Calculated properties

Within PBEsol, ordered Zn0.5Cd0.5In2S4 (space group F-43m) is found to have a mean atomic volume of 22 Å³ per atom.
A neutral C antisite on the N site (C(N)) in CNTi2 (space group R-3m) (supercell size: 28 atoms) was studied in PBE, where its D(E) averaged from about 0.4 eV below to about 0.4 eV above E_F equals 0.298 states/eV per atom.
Within PBE+D3(BJ), a sheet of TiOCl (space group Pmmn) (2 layers) is found to have a D(E) averaged from about 0.2 eV below to about 0.2 eV above E_F of 0.528 states/eV per atom.
A two-dimensional (2D) nanosheet of ordered Hf0.6Zr0.4S2 (space group C2/m) (thickness 1 layer) was studied in r2SCAN+D3(BJ), where its cleavage energy E_cl equals 0.3 J m⁻².
Within PBEsol, ordered Na0.5Li0.5VO3 (space group C2/c) is found to have a D_calc of 2.808 g/cm3, a ⟨d_NN⟩ of 1.781 Å, a unit-cell parameter a of 10.01 Å, a b of 10.04 Å, a lattice parameter c of 5.778 Å and a conventional-cell β of 111.9 deg. Experiment gives it a = 10.184, b = 9.067, c = 5.832 Å (X-ray diffraction, on the paper's own axes).
Within PBE, Si substituting for Al in Mn2AlAs (space group P21) (12.5% Si) is found to have a unit-cell parameter a of 4.707 Å, a b of 4.716 Å, a lattice parameter c of 4.788 Å, an average distance from the dopant site to its 13 nearest neighbors of 2.699 Å and a volume change per atom of -0.814 %.
Within r2SCAN, corundum-type indium(III) oxide(0001) surface (space group R-3c) (t_film = 9.7 Å) is found to have a ⟨d_NN⟩ of 2.077 Å, a slab thickness d between the centres of the outermost atoms of 7.513 Å and a minimum distance between any two atoms of 1.987 Å.
Within PBE, scandium aluminate(11-20) surface (space group R3c) (t_film = 7.7 Å) is found to have an ionization potential of 6.6 eV.